Crystal  Symmetry  System  experiment  Theory  Remark  Result
AlGaTe₃  Cc  +1% equibiaxial strain in (100)  -  r²SCAN  -  elastic strain energy 1.168 meV per atom; avg. in-plane stress (+ = tension) 0.559 GPa
Al₃NiPt₄  I4/mmm  -  -  PET-OMat-S (machine-learned potential)  -  VRH shear modulus G 83.26 GPa; VRH-averaged elastic modulus E 219.0 GPa; largest normal-mode wavenumber at the simulation cell's Brillouin-zone center 340.6 cm^-1; Hill-averaged Poisson ratio 0.315; isotropic aggregate VP 4.786 km s⁻¹; polycrystalline transverse sound velocity 2.485 km s⁻¹
Ta3In  P4/mmm  +1.2% biaxial strain in the (100) plane  -  HSE  without LO-TO splitting  top zone-centre optical mode 183 cm^-1
InAuCu₂Sn₈  I4/mmm  -  -  WC  -  DOS within ~0.4 eV of EF 0.446 states/eV per atom
Ti₃GaN₂  P6₃/mmc  -  -  GGA-PBEsol  -  formation energy per atom -1.53 eV atom⁻¹
Sc4MoWN8  F222  -  -  GGA-PBEsol  -  isotropic aggregate VP 6.526 km s⁻¹; polycrystalline transverse sound velocity 3.281 km s⁻¹; Debye temperature ΘD from the average sound velocity 470.4 K
ScRhPt2  P4/mmm  -2% uniaxial strain along [100]  -  OFR2  -  DOS within ~0.2 eV of EF 0.817 states/eV per atom; average Fermi velocity 4.349 10⁵ m/s; elastic strain energy 4.336 meV per atom; uniaxial stress (+ tensile, − compressive) -4.291 GPa
ordered Na₀.₅Li₀.₅SnBr₃  R3  -  -  r²SCAN  -  volume 32.5 Å³ per atom
CsPbInCl6  P312  -  -  GGA-PBEsol  -  VRH shear modulus G 3.86 GPa; VRH-averaged elastic modulus E 10.53 GPa; elastic constant C11 23.76 GPa; elastic constant C12 17.07 GPa; elastic constant C13 9.44 GPa
ordered Sr₂.₅Ca₀.₅GeO  I4/mmm  -  -  MACE-MPA-0 (machine-learned potential)  -  Debye temperature ΘD from the average sound velocity 336.8 K
Rh2AuGe  P4/mmm  on the lattice of Rh2CuGe  -  r²SCAN  -  mean nearest-neighbour distance 2.574 Å; average of the 8 shortest interatomic distances from the Au site 2.574 Å
LaLuP₂  P4/mmm  -  -  r²SCAN  -  DOS within ~0.2 eV of EF 0.059 states/eV per atom
Sr3Ca3Pt3Ag2Au  C2  +2.4% biaxial strain in the (100) plane  -  HSE  -  DOS within ~0.4 eV of EF 0.347 states/eV per atom; elastic strain energy 8.347 meV per atom; avg. in-plane stress (+ = tension) 1.960 GPa
In₃Al₃Sb₂As₄  P3m1  -2% equibiaxial strain in (11-20)  -  HSE  -  theoretical band gap Eg 0.91 eV
Lu4C2SSe  P-6m2  on the lattice of Sc4C2SSe  -  DFT-LDA  doubtful: the average over energy may be far from the value at the Fermi level itself, and can even change the other way  DOS within ~0.2 eV of EF 0.123 states/eV per atom
Ga₂Se₃  I4₁md  -  Ga2Se3 (Cc): volume 24.56 Å³/atom (diffraction)  PET-OMAD-S (machine-learned potential)  -  volume 27.6 Å³ per atom
ordered Cd₀.₅Zn₀.₅In₂O₄  R3m  +0.8% equibiaxial strain in (0001)  -  M08-SO  -  theoretical band gap Eg 4.75 eV
Sc₂HfCu  P4/mmm  -  -  MACE-MPA-0 (machine-learned potential)  -  wavenumber of the lowest-lying optical phonon at the Brillouin zone centre (negative if imaginary) 96.37 cm^-1
TaCu₅  P-62m  -  -  GGA-PBEsol  without LO-TO splitting  top zone-centre optical mode 236 cm^-1
Cd₄SO₃  P6₃mc  -  -  PET-MAD-S 1.6 (machine-learned potential)  -  bulk modulus K 92 GPa
ordered Ge₀.₂₅Si₀.₇₅  P-4m2  +1.6% [100] uniaxial strain  -  GGA-PBEsol  -  theoretical band gap Eg 0.25 eV
HfTe₃  P2₁/m  -  -  HSE12s+SOC  -  DOS within ~0.4 eV of EF 0.232 states/eV per atom
CaCu₂Al  P6₃/mmc  -  -  r2SCAN+D3(BJ)-ATM  -  DOS within ~0.2 eV of EF 0.416 states/eV per atom
Rb₂TaSI₅  I4mm  -  -  GGA-PBEsol  -  formation energy per atom -1.14 eV atom⁻¹